First-principles data

formula, symmetry, case, expt., theory, calculated minimum direct band gap [eV]
vacancy-ordered double perovskite Cs₂TeI₆, -, pressure: 0.5 GPa, -, HSEsol, 2.195
lithium niobite (NbLiO₂), -, -, -, HSE06@PBE, 2.439
B1 LiCl, -, -, "band gap 9.5 eV (NaCl structure, approximate value)", PBE0, 8.666
O3-CoNaO₂, -, biaxially strained by -0.5% in the (0001) plane, -, LDA, 0.926
zinc-blende ZnS, F-43m, pressure: 6 GPa, "ZnS (zincblende, F-43m) at ambient pressure: band gap 3.54 eV (300 K, direct)", B3LYP, 3.953
HgNa₂I₄, P-42m, -, -, r2SCANh, 2.918
ZnBeS₂, P3m1, -, -, LDA, 3.072
AlBAs2, P-4m2, -, -, HSE06@PBE, 1.362
Al₂GaP₂N, I-4m2, -, -, HSE06@PBE, 1.205
NaN₃, R-3m, -, -, r²SCAN, 4.875
AlH₃, R-3c, biaxially strained by +2% in the (10-10) plane, "unstrained AlH3 (R-3c): optical gap 3.72 eV (powder, UV-vis diffuse reflectance absorption edge)", PBEsol, 2.187
rutile GeO₂, -, TiO2 (rutile) type input geometry, "optical gap 5.35 eV (rutile, direct-allowed transition)", GW (G₀W₀@PBE), 3.615
BN, P-6m2, biaxially strained by -3% in the (0001) plane, "BN (hexagonal (layered), P63/mmc): smallest direct gap 6.42 eV (film, 300 K, photocurrent excitation spectroscopy)", GFN1-xTB (tight binding), 4.215
K2S, Fm-3m, at 2 GPa, -, HSE06@PBE, 3.939
Sc₂InN₃, P3m1, -, -, HSE06, 2.740
zinc-blende BeSe, F-43m, +2.4% uniaxial strain parallel to [110], "unstrained BeSe (zincblende, F-43m): smallest direct gap 5.5 eV (direct gap at zone centre)", GW (G₀W₀@PBE), 5.595